According to r2SCAN+rVV10, monoclinic CsAgCu$_2$S$_2$ (C2/m) has a cell volume per atom of 27 Å³ per atom.
According to r2SCAN, orthorhombic TaRh$_2$B (Pnma) has a cell volume per atom of 13 Å³ per atom.
Experimentally, Sr2PdO3 (Immm) has a volume of 15.05 Å³/atom (diffraction). At the r2SCAN level, orthorhombic Sr$_2$PdO$_3$ (Immm) shows a cell volume per atom of 15 Å³ per atom.
At the r2SCAN level, tetragonal Pt$_6$Pb$_2$P (I4/mmm) shows a cell volume per atom of 18 Å³ per atom.
According to r2SCAN, DyNi4P2 (#136) has a cell volume per atom of 13 Å³ per atom.
According to r2SCAN, monoclinic OsZn$_2$H$_6$ (P2$_1$/c) has a cell volume per atom of 9 Å³ per atom.
At the r2SCAN level, NdNiCuSi2 (I-4m2) shows a cell volume per atom of 16 Å³ per atom.
At the optB86b-vdW level, rhombohedral InSnF$_3$ (R-3) shows a cell volume per atom of 20 Å³ per atom.
According to r2SCAN+D4, TiTeSe (P3m1) has a cell volume per atom of 26 Å³ per atom.
According to r2SCAN, tetragonal Cd$_2$GeS$_4$ (I-4) has a cell volume per atom of 24 Å³ per atom.
According to r2SCAN, orthorhombic Ra$_2$ScAlO$_5$ (Imma) has a cell volume per atom of 16 Å³ per atom.
When Os (P63/mmc) is measured, the volume is 13.99 Å³/atom (diffraction). At the r2SCAN level, hcp Os (no spin) shows a cell volume per atom of 14 Å³ per atom.
In experiments on HgIn2Te4 (I-4), the volume is 33.81 Å³/atom (diffraction). At the r2SCAN+rVV10 level, defect chalcopyrite HgIn2Te4 (I-4) shows a cell volume per atom of 35 Å³ per atom.
According to r2SCAN, tetragonal BaSc$_2$Ti$_3$Ru$_4$ (P4/nmm) (no spin) has a cell volume per atom of 22 Å³ per atom.
According to r2SCAN, LaTh3CN3 (Pm-3m) has a cell volume per atom of 18 Å³ per atom.
At the PBE level, CsY2Te3 (P63/mmc) shows a cell volume per atom of 36 Å³ per atom.